DFT results

| compound | symmetry | case | theory | atomic volume [Å³ per atom] | expt. |
|---|---|---|---|---|---|
| ZrWNb2N4 | P3m1 | - | DFT (PBEsol) | 10.6 | - |
| BaSrCa2P2O | I4mm | -0.5% [001] uniaxial strain | DFT (PBEsol) | 23.8 | - |
| Cu2Se (dicopper selenide) | Pn-3m | - | DFT (PBEsol) | 22.7 | Cu2Se (F-43m): volume 16.60 Å³/atom (diffraction) |
| MgAgZn2 | I-4m2 | - | DFT (r2SCAN) | 16.1 | - |
| Hf2Pb | I4/mcm | - | DFT (PBEsol) | 22.5 | - |
| V2PtSi2 | Immm | - | hybrid DFT (HSE06) | 13.6 | - |
| ordered Mg0.5Cd0.5S | I-42d | - | DFT (r2SCAN) | 24.0 | - |
| HPbOI | C2/m | - | rVV10 | 22.3 | HPbOI (Pnma): volume 21.56 Å³/atom (diffraction) |